YScN2 in C2/m / PET-OMat-S (machine-learned potential) / bulk modulus: 167 GPa
Ba2AlTaO6 in P4/mmm / PBEsol / lowest optical phonon at the zone centre (negative if imaginary): 108.1 cm⁻¹
cubic perovskite lead metastannate, at a pressure of 3 GPa / GW (G₀W₀@PBE) / calculated band gap: 2.50 eV; vs experiment: PbSnO3 (Fd-3m) at ambient pressure: band gap = 2.8 eV (powder, UV-vis diffuse reflectance)
HfPtP2Cl2 in P2/m / r²SCAN / volume: 20.8 Å³/atom
CoFe in R-3m, #166 / MACE-MPA-0 (machine-learned potential) / energy relative to the P21/m structure: 63.39 meV/atom
PbSi4C7 in P-6, #174 / GFN1-xTB (tight binding) / mean electron mass: 0.21 m_e
ordered In0.75Ga0.25Se in P3m1, #156 / LDA / calculated smallest direct gap: 0.176 eV
ordered Hf0.25Zr0.75O2 in Pmmm, #47 / PBE0 / calculated smallest direct gap: 5.772 eV